First-principles data

URu2Si2 [I4/mmm] | vdW-DF2 | atomic volume 17.9 Å³/atom [measured: volume 17.16 Å³/atom (diffraction)]
WB4 [P6_3/mmc] | r²SCAN0 | atomic volume 8.2 Å³/atom
alpha-InCl [P213] | revTPSS | atomic volume 28.1 Å³/atom [measured: volume 29.56 Å³/atom (diffraction)]
Bi2WO6 [Pca2_1] | RPBE | atomic volume 15.7 Å³/atom [measured: volume 13.53 Å³/atom (296 K, diffraction)]
CrB [Cmcm] | BLYP | atomic volume 8.6 Å³/atom [measured: volume 8.55 Å³/atom (diffraction)]
C15 TaV2 [Fd-3m] | optB88-vdW | atomic volume 15.0 Å³/atom [measured: volume 15.29 Å³/atom (diffraction)]
Be2SiO4 [R-3] | r2SCAN meta-GGA | atomic volume 8.8 Å³/atom [measured: volume 8.82 Å³/atom (diffraction)]
famatinite-type Cu3SbSe4 | vdW-DF2 | atomic volume 26.0 Å³/atom [measured: volume 22.59 Å³/atom (diffraction)]
wolframite-type MgMoO4 [P2/c] | DFT-LDA | atomic volume 10.5 Å³/atom [measured: MgMoO4 (C2/m): volume 13.23 Å³/atom (293 K, diffraction)]
W5Si3-type V5Si3 | revPBE+D3 | atomic volume 12.2 Å³/atom [measured: volume 13.21 Å³/atom (diffraction)]
LaPt [Cmcm] | revPBE | atomic volume 26.1 Å³/atom
Nd10OSe14 [I4_1/acd] | vdW-DF3-opt2 | atomic volume 25.2 Å³/atom [measured: volume 25.10 Å³/atom (293 K, diffraction)]
Ti2GeC MAX phase [P6_3/mmc] | OFR2 | atomic volume 13.2 Å³/atom
CsVO3 [Pbcm] | revPBE+D3 | atomic volume 20.1 Å³/atom [measured: volume 19.11 Å³/atom (diffraction)]
Ti2AlN [P63/mmc] | r²SCANh | atomic volume 12.9 Å³/atom
Cu2Sb [P4/nmm] | MACE-MPA-0 (a learned potential that was trained on PBE), at its own relaxed structure and not DFT's | atomic volume 16.5 Å³/atom [measured: volume 16.28 Å³/atom (diffraction)]